Simulation summary

Calculations on L12 Pt3In (Pm-3m) with r2SCAN yield a density of states within about 0.2 eV of the Fermi energy of 0.711 states/eV per atom, a mean Fermi velocity ⟨vF⟩ of 4.199 10⁵ m/s, a Drude plasma energy ħω_p averaged over directions of 5.018 eV and an orientationally averaged ρλ figure of merit of 9.627 10⁻¹⁶ Ω m². Experimentally, unstrained MgGeN2 (Pna21) has a density of 4.41 g/cm³ (X-ray density, X-ray powder diffraction). With PBEsol, we obtain for MgGeN2 (#160) (-0.75% biaxial strain in the (0001) plane) a unit-cell edge length a of 3.176 Å, a lattice parameter c of 16.25 Å, a mass density of 4.387 g/cc, a mean distance to the closest neighbouring atom of 1.870 Å and an ε⊥ (normal to the (0001) plane) of 0.296 %. With PBEsol, we obtain for matlockite-type PbFBr (remark: without LO-TO splitting) a highest Γ-point phonon frequency of 263 1/cm. Experiment gives CdS (P63mc) a volume of 25.12 Å³/atom (diffraction). With PBEsol, we obtain for wurtzite CdS (#186) a volume per atom of 25 Å^3/atom.